Crystal & Symmetry & System & measured & Functional & Remark & Result \\
\hline
zinc-blende HfC & F-43m & -1.2% uniaxial strain along [111] & unstrained HfC (NaCl type, Fm-3m): density = 12.67 g/cm³ (X-ray density) & DFT-PBEsol & - & cell length a 4.989 angstrom; D$_{calc}$ 10.19 g cm⁻³; mean nearest-neighbour distance 2.155 angstrom; shortest center-to-vertex distance in the Hf coordination polyhedron 2.155 angstrom; first-shell Hf bond distance (max.) 2.163 angstrom; strain averaged over the two transverse directions 0.432 % \\
GeO$_8$PbSi$_2$ & P3m1, No. 156 & - & - & PBE0 & - & theoretical energy gap 3.35 eV \\
CN$_2$Ta$_3$ & Imm2, No. 44 & ε$_{biax}$ = +3% in the (001) plane & - & DFT-PBEsol & - & first-shell C bond distance (max.) 2.195 angstrom; strain component in the direction normal to (001) -2.047 % \\
BiBrTa & R3m, No. 160 & at 1 GPa & - & optB88-vdW & - & electronic DOS in a window of about ±0.2 eV centered on the Fermi energy 0.664 states/eV per atom \\
Co$_2$Cu$_2$Ni & Immm, No. 71 & - & - & DFT-PBEsol & - & magnetic moment 0.68 μB per atom \\
orthorhombic MgN$_2$Si & - & +2.4% uniaxial deformation along [010] & - & PET-OMat-S (machine-learned potential) & - & lowest ω$_{opt}$(Γ) (< 0 if imaginary) 215.5 cm⁻¹ \\
CaHfO$_6$PbTi & Pm, No. 6 & at 12 GPa & - & WC & doubtful: the cells may differ in a second way, such as a distortion that only some of them made, so their differences needn't come from the stated change & direction-averaged hole mass m$_h$ (harmonic mean) 1.475 m_0 \\
BaO$_3$Ta & Pm-3m, No. 221 & ε$_{biax}$ = +1% in the (111) plane & - & DFT-r2SCAN & - & electronic DOS in a window of about ±0.2 eV centered on the Fermi energy 0.237 states/eV per atom; strain energy E$_s$ 2.449 meV per atom; mean in-plane stress σ$_∥$ (positive = tensile) 3.060 GPa \\
CdHgZn2Te4 & Cm & +1% uniaxial strain along [010] & - & PET-MAD-S 1.6 (machine-learned potential) & - & V/N 31.9 Å³ per atom \\
AgLiNa$_6$S$_4$ & C2/m, No. 12 & (010) biaxial strain, ε$_∥$ = +2%, ε$_⊥$ = 0 & - & PET-OMat-S (machine-learned potential) & - & strain energy E$_s$ 3.936 meV per atom; mean in-plane stress σ$_∥$ (positive = tensile) 1.282 GPa \\
CHfNZr & R3m, No. 160 & same cell size and shape as TiHfCN & - & DFT-r2SCAN & - & electronic DOS in a window of about ±0.2 eV centered on the Fermi energy 0.199 states/eV per atom; average Fermi velocity 9.706 10⁵ m/s \\
CrKO$_2$ & C2/m, No. 12 & ε$_{biax}$ = +2% in the (100) plane & - & DFT-PBEsol & - & cell length a 5.151 angstrom; cell parameter along the b axis 3.111 angstrom; cell length c 6.276 angstrom; D$_{calc}$ 4.275 g cm⁻³; mean nearest-neighbour distance 2.171 angstrom; shortest center-to-vertex distance in the O coordination polyhedron 2.020 angstrom \\
ordered Sn$_{0.75}$Si$_{0.25}$ & P-4m2, No. 115 & ε$_{biax}$ = -1.5% in the (100) plane & - & DFT-PBE & - & V/N 31.5 Å³ per atom \\
ordered SrHf$_{0.5}$Ti$_{0.5}$O$_3$ & Amm2, No. 38 & ε$_{biax}$ = -2% in the (001) plane & - & DFT-PBE & - & cell length a 7.841 angstrom; cell parameter along the b axis 5.650 angstrom; cell length c 5.910 angstrom; D$_{calc}$ 6.312 g cm⁻³; mean nearest-neighbour distance 2.073 angstrom; shortest center-to-vertex distance in the Hf coordination polyhedron 2.017 angstrom \\
alpha-Ga$_2$O$_3$ & R-3c, No. 167 & - & density = 6.44 g/cm³ (alpha), a = 4.979, c = 13.429 Å (α (corundum type), 297 K, X-ray diffraction) & DFT-PBE & - & D$_{calc}$ 6.188 g cm⁻³; mean nearest-neighbour distance 1.952 angstrom; cell length a 5.058 angstrom; cell length c 13.62 angstrom; average of the 6 shortest interatomic distances from the Ga site 2.028 angstrom \\
2H-AsIn & - & - & AsIn (wurtzite, P63mc): band gap = 0.48 eV (nanostructure, 10 K, polarized photocurrent spectroscopy) & DFT-HSE06 & - & theoretical E$_g$ (direct) 0.287 eV \\